According to PBEsol, a nanosheet of Sn₂GeMgO₄ (remark: without LO-TO splitting) has a highest zone-center phonon of 598 cm-1.

At the PET-OMat-S (machine-learned potential) level, CrMnS₄ (space group Cmmm, no. 65) (remark: not the ground state) shows a volume of 17.6 Å³/atom.

According to PET-OMat-S (machine-learned potential), LaCoPdSi2 (space group I-4m2) has a bulk modulus of 113 GPa.

At the PBEsol level, TaCoAl₂ (space group Fmmm, no. 69) (under uniaxial strain of -0.8% in the [010] direction) shows a lattice constant a of 5.344 Å, a lattice constant b of 5.325 Å, a lattice constant c of 8.040 Å, a density of 8.531 g/cm³, a mean distance to the nearest neighbour of 2.663 Å and a shortest distance from Al to its first shell of neighbours of 2.663 Å.

At the PBEsol level, kesterite Cu₂ZnSnSe₄ (+1% (100) biaxial strain) shows a lattice constant c of 11.44 Å, a density of 5.689 g/cm³, a mean distance to the nearest neighbour of 2.429 Å, a shortest distance from Sn to its first shell of neighbours of 2.593 Å, a longest distance from Sn to its first shell of neighbours of 2.593 Å and a strain normal to the (100) plane of -1.310 %. In experiments on unstrained Cu2ZnSnSe4 (I-4), the density is 5.67 g/cm³. In experiments on unstrained Cu2ZnSnSe4 (kesterite, I-4), a = 5.677, c = 11.338 Å (X-ray diffraction).

At the r2SCAN level, Sb5AlAs6 (space group P-4m2) (at 6 GPa) shows a density of states within about 0.4 eV of the Fermi level of 0.354 states/eV per atom.

According to PBEsol, LaScBr₄Cl₂ (space group Pm, no. 6) (remark: doubtful: it relaxed to a cell whose proportions differ from the given one's by over 8%) has a theoretical smallest direct gap of 2.341 eV.

According to PET-OMat-S (machine-learned potential), HfVO₄ (space group R3̄m, no. 166) (remark: without LO-TO splitting) has a highest zone-center phonon of 577 cm-1.

According to PET-MAD-S 1.6 (machine-learned potential), BiGaS2Te (space group Imm2) has a lowest optical phonon at the zone centre (negative if imaginary) of 20.58 cm⁻¹.

According to PBEsol, HfGeSi4Sb8 (space group I-4) has a theoretical band gap of 0.00 eV.

According to PBEsol, MnP-type NiSi (applied [100]–[010] shear of +3.38%) has a theoretical band gap of 0.00 eV. Experiment gives unstrained NiSi (Pnma) a band gap of 0 eV (a metal, no gap).

According to PBEsol, In₂GaAlS₆ (space group P6̄m2, no. 187) (remark: without LO-TO splitting) has a highest zone-center phonon of 443 cm-1.

According to PBE, ScGaAl2N4 (space group Cm) (at 7.5 GPa) has a volume of 11.4 Å³/atom.

At the revPBE level, Gd3AlC (space group Pm-3m) (+1% biaxial strain in the (001) plane, other dimensions held) shows a magnetic moment of 4.27 μB/atom.

At the LDA level, Cu₂NiSn (space group F4̄3m, no. 216) shows a formation energy of -0.07 eV/atom. In experiments on Cu2NiSn (alloy, Fm-3m), the formation enthalpy is -56.39 kJ/mol (298 K, tin solution drop calorimetry).

At the PBE level, WVO₄ (space group Cmmm, no. 65) (under uniaxial strain of +2.4% in the [100] direction) shows a magnetic moment of 0.35 μB/atom.